Within HSE12s, Al₂InIr₃ [P4/mmm] (using the Ni₃InAl₂ cell parameters) is found to have a calculated band gap of 0.00 eV. Au2Cd [Immm] was studied in optB88-vdW, where its volume equals 19.1 Å³ per atom. zinc-blende BN was studied in v2-sregTM, where its calculated smallest direct gap equals 9.207 eV. Measurements on BN (hexagonal (layered), P63/mmc) find a smallest direct gap of 6.42 eV (film, 300 K, photocurrent excitation spectroscopy). Within HSE06, SnGeSi₄ [P3m1] (at 4 GPa) is found to have a calculated band gap of 0.56 eV.